Task: estimate the PET-OMat-S+D3(BJ) (machine-learned potential) result for In4PAs2Sb in Pm.
Answer: average volume per atom 29.3 A^3/atom

Q: What does SevenNet-l3i5 (machine-learned potential) give for CuGeO2 in P4/nmm (at a pressure of 2.5 GPa)?
A: The average volume per atom is 14.1 A^3/atom.

Task: estimate the SevenNet-0 (machine-learned potential) result for R8 Si in R-3.
Answer: average volume per atom 18.2 A^3/atom
As measured, Si (Fd-3m) has a volume of 20.02 Å³/atom (diffraction).

Task: estimate the PBEsol result for Sr2TaHfO6 in P4/mmm (at a pressure of 5 GPa).
Answer: average volume per atom 13.0 A^3/atom

Q: What does MEAM (force field) give for FeCoNi2 in Pmm2 (+2.4% biaxial strain in the (100) plane)?
A: The average volume per atom is 11.5 A^3/atom.

Q: What does PW91 give for CuInO2 in P-6m2?
A: The average volume per atom is 13.7 A^3/atom.
Measurements on CuInO2 (R-3m) find a volume of 13.60 Å³/atom (diffraction).

Task: estimate the PBE result for GaAlWO6 in P-421m ((001) biaxial strain, ε = -1%).
Answer: average volume per atom 10.2 A^3/atom

Task: estimate the LDA+U result for CdZnSeS in Pmm2 ((001) biaxial strain, ε = -3%).
Answer: average volume per atom 22.2 A^3/atom

Q: What does PET-MAD-S 1.6 (machine-learned potential) give for MoRh9 in P-6m2?
A: The average volume per atom is 14.0 A^3/atom.

Task: estimate the GFN1-xTB (tight binding) result for PbGeSi14 in P-42m (-0.8% [001] uniaxial strain).
Answer: average volume per atom 23.1 A^3/atom

Task: estimate the PET-MAD-S 1.6 (machine-learned potential) result for InAlN2 in P3m1.
Answer: average volume per atom 12.9 A^3/atom

Q: What does PBE give for SrCaSn2O6 in P4/mmm?
A: The average volume per atom is 13.6 A^3/atom.

Q: What does PBEsol give for κ-Fe3AlC in Pm-3m (+1.5% [001] uniaxial strain)?
A: The average volume per atom is 10.3 A^3/atom.

Task: estimate the SevenNet-l3i5 (machine-learned potential) result for Au2O3I in R-3m.
Answer: average volume per atom 18.5 A^3/atom

Q: What does CHGNet 0.3.0 (machine-learned potential) give for Nb2InC MAX phase ((11-20) biaxial strain, ε = -0.75%)?
A: The average volume per atom is 16.2 A^3/atom.

Q: What does PBE give for HfZr2SnO8 in P-4m2?
A: The average volume per atom is 11.6 A^3/atom.

Task: estimate the SevenNet-0 (machine-learned potential) result for SnSi3O8 in C2/m.
Answer: average volume per atom 9.1 A^3/atom

Q: What does MACE-MPA-0 (machine-learned potential) give for In3Ag5Se4 in Cm?
A: The average volume per atom is 25.7 A^3/atom.

Q: What does SevenNet-l3i5 (machine-learned potential) give for CrWN2 in P-3m1 (+1% [0001] uniaxial strain)?
A: The average volume per atom is 9.2 A^3/atom.

Q: What does PBEsol give for Sn2GeTe3 in P-3m1 ((0001) biaxial strain, ε = -1%)?
A: The average volume per atom is 28.9 A^3/atom.

Task: estimate the PET-OMat-S (machine-learned potential) result for La5N4Sb in C2/m ((010) biaxial strain, ε = -0.5%).
Answer: average volume per atom 22.6 A^3/atom

Q: What does GFN1-xTB (tight binding) give for WMoS2Se2 in P3m1 ((0001) biaxial strain, ε = +3%)?
A: The average volume per atom is 19.1 A^3/atom.

Task: estimate the PET-OMat-S (machine-learned potential) result for Hf3ZrO8 in Amm2 (+1.6% uniaxial strain along [100]).
Answer: average volume per atom 11.4 A^3/atom

Task: estimate the vdW-DF-C09 result for C15 HfZn2.
Answer: average volume per atom 15.8 A^3/atom
In experiments on HfZn2 (Fd-3m), the volume is 16.34 Å³/atom (diffraction).